First-principles data

GGA-PBEsol predicts that SnCsI2Br perovskite (P4/mmm, no. 123) (ε_[100] = -2%, uniaxial) (remark: doubtful) has an energy relative to the unstrained structure of 2.507 meV per atom. GGA-PBEsol predicts that InSc4LaN6 (C2/m, no. 12) (remark: without LO-TO splitting) has an ω_max(Γ) of 603 cm^-1. PET-MAD-S 1.6 (machine-learned potential) gives ordered Ta0.25Nb0.75As0.5P0.5 (Pmm2, no. 25) (-1.2% (001) biaxial strain) an energy relative to the unstrained structure of 4.614 meV per atom and an average in-plane stress (σxx + σyy)/2 (tensile > 0) of -3.760 GPa. GGA-PBEsol predicts that half-Heusler SnNiTi (F-43m, no. 216) (remark: without LO-TO splitting) has an ω_max(Γ) of 254 cm^-1. In the lab, it shows a highest zone-centre phonon of 255 cm⁻¹ (Raman spectroscopy). GGA-PBEsol predicts that B6O (R-3m) (-4.5% uniaxial strain along [0001]) has an energy relative to the unstrained structure of 22.48 meV per atom and a uniaxial stress (+ tensile, − compressive) of -22.09 GPa. GGA-PBE gives rock-salt LiBr (Fm-3m) a directionally averaged hole effective mass (harmonic mean) of 0.908 m0. GGA-PBE gives Sn4Mn6LuGe2 (P6/mmm, no. 191) a total magnetic moment per atom of 0.93 μB per atom. PET-MAD-S 1.6+D3(BJ) (machine-learned potential) predicts that BiAsO4 (I41/a, no. 88) (ε_biax = +2% in the (001) plane, all other strains zero) has an energy relative to the unstrained structure of 10.63 meV per atom and an average in-plane stress (σxx + σyy)/2 (tensile > 0) of 6.527 GPa. PET-OMat-S (machine-learned potential) predicts that a 2D sheet of BiSbSeTe2 has a mean in-plane stiffness (2D Young's modulus) of 41.32 N/m. GGA-PBEsol predicts that TaVO5 (Cm) (+3% uniaxial strain along [100]) has a cell parameter a of 12.77 Å, a b lattice parameter of 3.694 Å, a unit cell dimension c of 3.862 Å, a D_calc of 5.689 g/cm3, a mean distance to the closest neighbouring atom of 1.804 Å and a shortest Ta nearest-neighbour distance of 1.896 Å. GGA-PBE gives SnZrPb2O6 (P4/mmm, no. 123) an elastic stiffness constant C33 of 270.3 GPa and an elastic stiffness constant C44 of 69.66 GPa. GGA-PBEsol predicts that ordered Hf0.8Ti0.2N (C2/m, no. 12) (shear strain of +3% between the [010] and [001] directions) has a mean distance to the closest neighbouring atom of 2.183 Å, a shortest Hf nearest-neighbour distance of 2.183 Å and a d_max from Hf to its first coordination shell of 2.276 Å.